{"compound": "(CH3NH3)2ZnBr4", "space_group": "Cmce, no. 64", "method": "HSE06+D3", "calculated band gap [eV]": 4.0}
{"compound": "AuBr2", "space_group": "P-1", "method": "r²SCAN+rVV10", "calculated band gap [eV]": 0.7}
{"compound": "InPt4Sc3", "space_group": "Pmma, no. 51", "method": "r²SCAN", "calculated band gap [eV]": 0.0}
{"compound": "OPYZn", "space_group": "R-3m, no. 166", "method": "DD-r²SCANH with spin-orbit coupling", "calculated band gap [eV]": 2.2}
{"compound": "PbPdCl6", "space_group": "R-3m", "method": "HSE06", "calculated band gap [eV]": 1.8}
{"compound": "Ag3Ba4Li", "space_group": "Pmm2, no. 25", "method": "r²SCAN+rVV10", "calculated band gap [eV]": 0.0}
{"compound": "GaNaO8W2", "space_group": "C2/c, no. 15", "method": "HSE06", "calculated band gap [eV]": 6.1}
{"compound": "Mg2GeO4", "space_group": "Pnma", "method": "DD-r²SCANH with spin-orbit coupling", "calculated band gap [eV]": 7.4, "measured": "Mg2GeO4 (spinel, Fd-3m): optical gap 5.1 eV (film, spectroscopic ellipsometry)"}
{"compound": "Mn3P", "space_group": "I-4", "method": "r²SCAN", "calculated band gap [eV]": 0.0}
{"compound": "ZnH3CPO4", "space_group": "R-3", "method": "HSE06", "calculated band gap [eV]": 6.7}
{"compound": "O12Ru2Y5", "space_group": "C2/m, no. 12", "method": "HSE06", "calculated band gap [eV]": 2.2}
{"compound": "TmBi2O4Cl", "space_group": "P4/mmm", "method": "HSE06", "remark": "4f levels left out", "calculated band gap [eV]": 2.4}
{"compound": "β-BeH2O2", "method": "HSE06+D3", "calculated band gap [eV]": 7.7}
{"compound": "Ni4Ge3Si", "space_group": "P21/m", "method": "r²SCAN", "calculated band gap [eV]": 0.0}
{"compound": "Gd3O6Sc", "space_group": "Cmc21, no. 36", "method": "HSE06", "calculated band gap [eV]": 5.2}
{"compound": "NiPdSn4", "space_group": "P4/mmm, no. 123", "method": "r²SCAN", "calculated band gap [eV]": 0.0}
{"compound": "ClH2O2Sm", "space_group": "Pnma, no. 62", "method": "HSE06+D3", "remark": "4f levels left out", "calculated band gap [eV]": 6.2}
{"compound": "alpha-Mg3N2", "method": "HSE06+D3", "calculated band gap [eV]": 3.0, "measured": "band gap 2.8 eV"}
{"compound": "Mg2O6SbSc", "space_group": "R3, no. 146", "method": "DD-RSH-CAM with spin-orbit coupling", "calculated band gap [eV]": 7.3}
{"compound": "Nd2O5Pd2", "space_group": "P42/m, no. 84", "method": "HSE06", "remark": "4f levels left out", "calculated band gap [eV]": 2.9}
{"compound": "AsBCa3O3", "space_group": "P63/mmc, no. 194", "method": "r²SCAN", "calculated band gap [eV]": 2.9}
{"compound": "YAsTe", "space_group": "Pnma", "method": "HSE06", "calculated band gap [eV]": 0.6}
{"compound": "BaO4Ru", "space_group": "I41/a, no. 88", "method": "HSE06", "calculated band gap [eV]": 2.3}
{"compound": "Ca2Ge3O8", "space_group": "C2/m, no. 12", "method": "DD-r²SCANH with spin-orbit coupling", "calculated band gap [eV]": 6.5}
{"compound": "Ge2Te3", "space_group": "R-3, no. 148", "method": "HSE06", "calculated band gap [eV]": 0.8}
{"compound": "Al2CaO4", "space_group": "P21, no. 4", "method": "HSE06", "calculated band gap [eV]": 6.0}
{"compound": "NbO6TeTl", "space_group": "Ima2, no. 46", "method": "HSE06", "calculated band gap [eV]": 4.2}
{"compound": "InNb3O9", "space_group": "P21, no. 4", "method": "DD-r²SCANH with spin-orbit coupling", "calculated band gap [eV]": 4.8}
{"compound": "Hg3S2Se", "space_group": "C2, no. 5", "method": "vdW-DF-cx", "calculated band gap [eV]": 0.9}
{"compound": "delafossite AgO2Sc", "space_group": "R-3m, no. 166", "method": "HSE06", "calculated band gap [eV]": 3.5, "measured": "optical gap 3.8 eV (powder, diffuse reflectance)"}
{"compound": "In2Sb2C4N2H16Se7", "space_group": "C2/c", "method": "HSE06", "calculated band gap [eV]": 3.0}
{"compound": "BaNa2O6Si2", "space_group": "P21, no. 4", "method": "HSE06", "calculated band gap [eV]": 6.1}